Simulation summary

According to GGA-PBEsol, Ba3B2N4 (P212121) (+0.8% (001) biaxial strain) has a volume per atom of 18.9 Å³/atom. When unstrained Ba3B2N4 (P212121) is measured, the volume is 19.25 Å³/atom (diffraction). According to GGA-PBEsol, Li13Sn5 (P-3m1) (-0.8% uniaxial strain along [1-100]) has a volume per atom of 17.4 Å³/atom. In experiments on unstrained Li13Sn5 (P-3m1), the volume is 18.20 Å³/atom (diffraction). According to GGA-PBEsol, ordered Sn0.3Ge0.1Si0.6 (R3m) has a volume per atom of 24.3 Å³/atom. According to GGA-PBEsol, clinopyroxene CaCoSi2O6 has a volume per atom of 10.9 Å³/atom. In the lab, it shows a volume of 11.09 Å³/atom (diffraction). According to MACE-MPA-0 (machine-learned potential), ordered Zr0.25Ti0.75N (C2/m) (+2% (010) biaxial strain) has a volume per atom of 10.6 Å³/atom. According to MACE-MPA-0+D3(BJ) (machine-learned potential), B2NP (P-6m2) has a volume per atom of 11.3 Å³/atom. At the GGA-PBEsol level, w-BN shows a volume per atom of 5.9 Å³/atom. As measured, BN (F-43m) has a volume of 5.91 Å³/atom (diffraction). According to r²SCAN, In3Al3N2Sb4 (P3m1) has a volume per atom of 25.2 Å³/atom. According to PET-OMAD-S+D3(BJ) (machine-learned potential), ordered InAs0.5Sb0.5 (P-4m2) (-2.25% (100) biaxial strain) has a volume per atom of 29.5 Å³/atom. According to GGA-PBEsol, A15 Mo3Si (Pm-3n) has a volume per atom of 14.5 Å³/atom. Experimentally, Mo3Si (Pm-3n) has a volume of 14.64 Å³/atom (diffraction). At the GGA-PBEsol level, Na6LiAgS4 (C2/m) (-1% (010) biaxial strain) shows a volume per atom of 22.5 Å³/atom. At the GGA-PBE level, PdCo5 (P-6m2) (+1.2% (11-20) biaxial strain) shows a volume per atom of 11.9 Å³/atom. According to PET-OMAD-S (machine-learned potential), fcc Ta has a volume per atom of 18.2 Å³/atom. Experiment gives Ta (P-421m) a volume of 18.44 Å³/atom (295 K, diffraction). At the PBEsol+D3 level, NaLiMg2F6 (Amm2) (-2% (100) biaxial strain) shows a volume per atom of 10.1 Å³/atom. According to r²SCAN, In6AlGaTe8 (Amm2) has a volume per atom of 32.9 Å³/atom. According to PET-OMat-S+D3(BJ) (machine-learned potential), Bi2Sb2S3Se3 (R3m) (under 4 GPa) has a volume per atom of 23.9 Å³/atom. According to GGA-PBE, Al3NbC4 (Cmmm) has a volume per atom of 10.2 Å³/atom. According to GGA-PBE, Nd3FeGaSe7 (P63) has a volume per atom of 25.1 Å³/atom. As measured, it has a volume of 24.27 Å³/atom (293 K, diffraction). At the GGA-PBE level, InCrO3 (R3c) shows a volume per atom of 11.3 Å³/atom. At the GGA-PBE level, PdNiSi2 (Pmn21) shows a volume per atom of 13.8 Å³/atom. According to SevenNet-l3i5 (machine-learned potential), Ca2TiSnO6 (Pmm2) has a volume per atom of 13.0 Å³/atom. According to GGA-PBE, Ni (Fm-3m) has a volume per atom of 11.0 Å³/atom. As measured, it has a volume of 10.94 Å³/atom (diffraction). At the GGA-PBE level, SiO2 (Fd-3m) shows a volume per atom of 17.7 Å³/atom. Measurements on it find a volume of 15.04 Å³/atom (diffraction). According to MACE-MPA-0 (machine-learned potential), thiogallate-type CdAl2S4 has a volume per atom of 23.2 Å³/atom. In the lab, it shows a volume of 22.82 Å³/atom (diffraction).